Computed values

compound; symmetry; system; theory; remark; result; experiment
RbNaLiSb; R3m; -; WC; doubtful: it includes the strain energy of another functional's geometry; formation energy from the elements -0.5 eV/atom; -
Hf₂SnS₅Te; P1; -; rVV10; -; lowest ω_opt(Γ) (< 0 if imaginary) 42.09 cm⁻¹; -
TlNbO₄; Pnc2; -; HSE06; -; calculated Eg 3.4 eV; -
In₃Ga₂AsP₄; R3m; -; PBEsol; -; "stiffness matrix element C44 32.06 GPa; Poisson's ratio (Voigt–Reuss–Hill average) 0.277; hardness (Vickers, empirical estimate) 5.449 GPa; vL (polycrystal) 4.951 km s⁻¹; isotropic aggregate VS 2.751 km s⁻¹; ΘD (elastic) 317.2 K"; -
Ti2Pt2GaSb; I-42d; -; r2SCAN; without LO-TO splitting; highest optical phonon frequency at Γ 286 cm⁻¹; -
Fe5Ga; Cmmm; -; MACE-MPA-0 (machine-learned potential); without LO-TO splitting; highest optical phonon frequency at Γ 280 cm⁻¹; -
PbZn₃Se₃Te; R3m; -; r2SCAN; -; cell volume per atom 28 Å^3/atom; -
ScRh₅; Cmmm; -; PBEsol+DMFT; -; calculated Eg 0.0 eV; -
CdHg4Te5; R3m; -; PET-MAD-S 1.6 (machine-learned potential); -; cell volume per atom 35 Å^3/atom; -
MgLuAlO4; Imma; -; r2SCAN; -; electron effective mass 0.40 m0; -
Mg₃Ta₂NbPt₆; Cmmm; -; SevenNet-l3i5 (machine-learned potential); -; formation energy from the elements -0.7 eV/atom; -
Sr₂SeH₂; I4/mmm; -; PBEsol; -; cell volume per atom 20 Å^3/atom; -
LiMgBi; R-3m; -; PBEsol; -; formation energy from the elements -0.4 eV/atom; -
In₄AsPBi₂; I4̄; -0.75% biaxial strain in the (001) plane; r2SCAN; -; cell volume per atom 32 Å^3/atom; -
SnGe; P-3m1; -0.8% biaxial strain in the (0001) plane; SevenNet-0 (machine-learned potential); -; cell volume per atom 30 Å^3/atom; -
BeCu₂PbSe₄; I4̄2m; -; PBEsol; -; cell volume per atom 22 Å^3/atom; -
EuAgSeF; P4/nmm; +3% uniaxial strain along [110], other dimensions held; PET-OMat-S (machine-learned potential); -; "energy relative to the unstrained structure 4.871 meV atom⁻¹; applied uniaxial stress (σ > 0 for tension) 2.428 GPa"; -
NiPd; R3̄m; -; PET-OMat-S (machine-learned potential); without LO-TO splitting; highest optical phonon frequency at Γ 275 cm⁻¹; -
strontium plumbate; R3̄; -; SevenNet-0 (machine-learned potential); -; cell volume per atom 17 Å^3/atom; SrPbO3 (Pnma): volume 14.54 Å³/atom (diffraction)
Ga₂AlN₂P; Imm2; +1.6% biaxial strain in the (001) plane; r2SCAN0; -; calculated Eg 2.1 eV; -
ScCuTe₂; R3m; -; MACE-MPA-0 (machine-learned potential); -; formation energy from the elements -0.8 eV/atom; -
LaNiAl₄Ge₂; R3̄m; -; MACE-MPA-0 (machine-learned potential); without LO-TO splitting; highest optical phonon frequency at Γ 289 cm⁻¹; -
BaZnAsH; P4/nmm; -; PBEsol; -; incompressibility 47 GPa; -
Nb₂Ag; I4/mcm; -; HISS; doubtful: the average over energy may be far from the value at the Fermi level itself, and can even change the other way; mean density of states in a window of roughly ±0.2 eV centred on EF 0.847 states/eV per atom; -